{"formula": "TiW2O8", "sg": "P-3m1", "xc": "r2SCAN+D3(BJ)", "hole effective mass mh* harmonically averaged over directions [mₑ]": 3.449}
{"formula": "F2OSb2Sr2Ti2", "sg": "I4/mmm", "xc": "r²SCAN", "cell length a [angstrom]": 4.106, "lattice parameter c [angstrom]": 21.07, "ρ [g cm⁻³]": 5.315, "mean distance to the closest neighbouring atom [angstrom]": 2.428, "shortest center-to-vertex distance in the F coordination polyhedron [angstrom]": 2.485, "longest F–X distance (X = first-shell neighbor) [angstrom]": 2.485, "measured": "a = 4.109 Å"}
{"formula": "In3B3N4As2", "sg": "Amm2", "xc": "r2SCAN+rVV10", "calculated electronic band gap [eV]": 0.00}
{"formula": "Br8Pd4SeTe3", "sg": "Cm", "case": "at the lattice parameters of Pd4Te3SeI8", "xc": "r2SCAN+D3(BJ)", "hole effective mass mh* harmonically averaged over directions [mₑ]": 2.418}
{"formula": "Al6AsGa2N4Sb3", "sg": "Cm", "xc": "HSE06", "average DOS within approximately ±0.4 eV of the Fermi level [states/eV per atom]": 0.168}
{"formula": "AuBaSn", "sg": "P6_3/mmc", "xc": "HSE06", "calculated electronic band gap [eV]": 0.00}
{"formula": "Hf2SnTe10V2", "sg": "P-3m1", "xc": "LDA", "calculated electronic band gap [eV]": 0.00}
{"formula": "Zr2MoSi2", "sg": "P4/mbm", "xc": "r²SCAN", "formation energy [eV per atom]": -0.85}
{"formula": "AsGa2N", "sg": "R3m", "case": "(0001)-plane biaxial strain: +0.8%", "xc": "PBEsol+SOC", "average DOS within approximately ±0.2 eV of the Fermi level [states/eV per atom]": 0.116}
{"formula": "CrInO4", "sg": "P-3m1", "case": "at the lattice parameters of MoInO4", "xc": "r²SCAN", "remark": "doubtful", "electron band mass [mₑ]": 3.25}
{"formula": "AgCl3Sn", "sg": "P1", "xc": "TASK", "calculated smallest direct gap [eV]": 4.261}
{"formula": "Co3Mn4Ni", "sg": "Amm2", "case": "at the lattice parameters of Ti4Co3Ni", "xc": "r²SCAN", "average DOS within approximately ±0.2 eV of the Fermi level [states/eV per atom]": 0.341, "degree of spin polarisation around EF [%]": -3.55, "highest spin magnetic moment among all atomic sites [μ_B]": 3.747}
{"formula": "In3S4", "sg": "Fd-3m", "xc": "revTPSS", "calculated electronic band gap [eV]": 0.00}
{"formula": "rhombohedral perovskite GaLaO3", "xc": "PBEsol", "average high-frequency dielectric constant": 5.052, "polarization-averaged long-wavelength refractive index": 2.248, "ne − no": -0.061}
{"formula": "RbKCo4Te4", "sg": "C2/m", "case": "spins ferromagnetic", "xc": "PBEsol", "remark": "doubtful", "formation energy [eV per atom]": -0.29}
{"formula": "Ga7AlSe5S3", "sg": "P3m1", "case": "at 1 GPa", "xc": "rev-vdW-DF2", "calculated smallest direct gap [eV]": 1.039}
{"formula": "Pb7S6Se2Sn", "sg": "P2/m", "xc": "r²SCAN", "remark": "doubtful", "hole effective mass mh* harmonically averaged over directions [mₑ]": 0.122}
{"formula": "CCuNO", "sg": "P2_1/m", "case": "(001)-plane biaxial strain: -1.5%", "xc": "HSE06+D3", "cell length a [angstrom]": 3.461, "cell parameter along the b axis [angstrom]": 5.600, "lattice parameter c [angstrom]": 5.929, "ρ [g cm⁻³]": 3.055, "mean distance to the closest neighbouring atom [angstrom]": 1.356, "shortest center-to-vertex distance in the O coordination polyhedron [angstrom]": 1.179}
{"formula": "ClCuLaO7Sb2", "sg": "P4/mmm", "case": "pressure: 6 GPa", "xc": "MS0", "remark": "doubtful: the run may have ended in a false, metastable or unconverged electronic or spin state", "net spin moment [μ_B/atom]": 0.00}
{"formula": "As3Sr2Zn2", "sg": "C2/m", "xc": "PBEsol", "formation energy [eV per atom]": -0.79}
{"formula": "Mg2MnZr2", "sg": "I4/mmm", "case": "-1% axial strain in the [110] direction", "xc": "r²SCAN", "average DOS within approximately ±0.2 eV of the Fermi level [states/eV per atom]": 0.680}
{"formula": "CO2-III", "case": "(010)-plane biaxial strain: +0.75%", "xc": "rVV10", "lowest ω_opt(Γ) (< 0 if imaginary) [cm^-1]": 52.89}
{"formula": "AlNiTi6", "sg": "Pm-3", "case": "(001)-plane biaxial strain: +1%", "xc": "PET-OMAD-S (machine-learned potential)", "average volume per atom [Å^3/atom]": 15.4}
{"formula": "D03 Mn3Si", "xc": "PBEsol+DMFT", "highest long-lived on-site d-electron moment in the paramagnetic (PM) phase [μ_B]": 2.222, "maximum equal-time d-shell moment [μ_B]": 2.698}